* fluorite CdF₂: r2SCAN+D3(BJ) minimum optical phonon frequency ω_min at the Γ point (imaginary modes negative) 237.3 cm⁻¹, isotropic average of the lattice thermal conductivity tensor at 300 K 5.516 W/m-K, κ_l,avg (300 K, no isotope scattering) 5.538 W/m-K; vs lab value: thermal conductivity 4.4 W/(m K) (300 K, steady-state longitudinal heat flow)
* Cs₂NaInI₄ (P2/m, no. 10), +1% (001) biaxial strain: HSE06 calculated electronic band gap 3.42 eV
* ZnGa₂SiN₄ (Pmm2, no. 25): HSE06 calculated smallest direct gap 2.486 eV
* trigonal Cs₃Bi₂Br₉, +3% biaxial (0001) strain at constant perpendicular cell length: HSE06 calculated smallest direct gap 3.380 eV, E_strain 4.137 meV atom⁻¹, avg. in-plane stress (+ = tension) 0.484 GPa; vs lab value: unstrained Cs3Bi2Br9 (trigonal layered perovskite derivative, P-3m1): optical gap 2.6 eV (powder, UV-vis diffuse reflectance)